Computed values

compound & space group & case & functional & remark & result & measured \\
\hline
(100)-oriented orthorhombic IrPtGeSi surface & Pmn2$_{1}$ & 10.8 Å slab & optB86b-vdW & - & average DOS within approximately ±0.2 eV of the Fermi level 0.371 states/eV per atom & - \\
(010)-oriented monoclinic ordered Sb$_{2}$Se$_{1.5}$Te$_{1.5}$ surface & C2/m & 8.3 Å slab & PBEsol+D3 & - & CBM depth below vacuum 3.85 eV & - \\
MgCd3SSe3 & R3m & (11-20) surface, 10.6 Å film & GGA-PBEsol & - & CBM depth below vacuum 4.28 eV & - \\
orthorhombic BaPbHfZrO$_{6}$ & Pmmm & - & r²SCAN & - & crystal density 8.140 g cm⁻³; mean distance to the closest neighbouring atom 2.253 angstrom; a-axis lattice constant 4.170 angstrom; cell parameter along the b axis 5.894 angstrom; unit cell dimension c 5.895 angstrom; mean bond length at the Hf site for 6-fold coordination 2.079 angstrom & - \\
(11-20)-oriented wurtzite ZnTe surface & - & 8.6 Å slab & BLYP & doubtful: it includes the strain energy of another functional's geometry & specific surface energy 0.11 J m-2 & ZnTe (F-43m): surface energy = 0.56 J/m² ((110) face, fracture energy, fracture experiments) \\
monoclinic SnGeSi$_{4}$O$_{12}$ & C2 & - & GGA-PBEsol & doubtful & hole effective mass (harmonic mean over directions) 3.836 m_0 & - \\
BN & F-43m & (110) surface, 6.4 Å film & non-SCC DFTB+LJ (tight binding) & - & specific surface energy 1.77 J m-2 & - \\
orthorhombic IrMoO$_{5}$ & Amm2 & - & GGA-PBE & - & enthalpy of formation -1.30 eV atom⁻¹ & - \\
TiNb2Mo2N5 & P3m1 & - & r²SCAN & - & average DOS within approximately ±0.4 eV of the Fermi level 0.359 states/eV per atom & - \\
Sc3C2F & P-3m1 & - & GGA-PBEsol & - & V/N 12.8 Å³ per atom & - \\
triclinic InAlO$_{3}$ & P1 & point defect In$_\text{Al}^{0}$ (6-fold site), 30 atoms/cell & r²SCAN & - & average outward breathing displacement of the defect's nearest neighbours 0.198 angstrom; largest displacement magnitude among host-lattice atoms 0.315 angstrom & - \\
CdZn3Se2Te2 & Cmm2 & - & GGA-PBEsol & - & hole effective mass (harmonic mean over directions) 0.157 m_0 & - \\
chalcopyrite CuGaSe$_{2}$ & I-42d & - & GGA-PBE & - & V/N 22.7 Å³ per atom & volume = 21.76 Å³/atom (293 K, diffraction) \\
rhombohedral Mg$_{2}$Cd$_{2}$HgS$_{5}$ & R3m & - & PET-MAD-S 1.6 (machine-learned potential) & - & elastic stiffness constant C$_{44}$ 14.73 GPa & - \\
bronze-phase TiO$_{2}$ & - & - & LDA & - & enthalpy of formation -3.40 eV atom⁻¹ & TiO2 (phase not stated): formation enthalpy = -944 kJ/mol (298 K) \\
Pd3PtSe4S4 & P-1 & - & GGA-PBEsol & - & E$_{mix}$ (ref. PdSeS and PtSeS, both P21/c) 2.071 meV per atom & - \\
CrB-type YSi & - & - & GGA-PBE & - & average DOS within approximately ±0.2 eV of the Fermi level 0.532 states/eV per atom; average electron speed at the Fermi level 4.339 10⁵ m/s & - \\
InAlGa2O6 & R3 & - & LDA & - & conduction-band effective mass 0.26 m_0 & - \\
HfNBr & - & S substituting for Br in a sheet, 1 in 8 & GGA-PBEsol & - & computed maximum bandgap in the neighbourhood of the Fermi energy 1.921 eV; computed energy separation between the highest filled and lowest empty states 0.000 eV & - \\
BInP2 & P-4m2 & Si substituting for In, 1 in 8 & PBE+D3(BJ) & - & computed energy separation between the highest filled and lowest empty states 0.000 eV & - \\
(110)-oriented B2 FeCo surface & Pm-3m & 7.9 Å slab & GGA-PBEsol & - & magnetization M 2.22 μB/atom & - \\
(10-10)-oriented wurtzite CdO surface & P6$_{3}$mc & 9.4 Å slab & r²SCAN & - & valence band maximum below the vacuum level 5.69 eV & - \\
tetragonal ordered Cd$_{0.25}$Hg$_{0.75}$Se & P-42m & point defect V$_\text{Cd}^{0}$, referenced to the elemental phases, 32 atoms per supercell, biaxial ε$_{∥}$ = -0.5% in (001) & AM05 & doubtful: it includes the strain energy of another functional's geometry & formation energy E$_{f}$ 2.59 eV & - \\
(001)-oriented orthorhombic NbPt$_{2}$ surface & Immm & 8.5 Å slab & GGA-PBEsol & - & work function 5.29 eV & - \\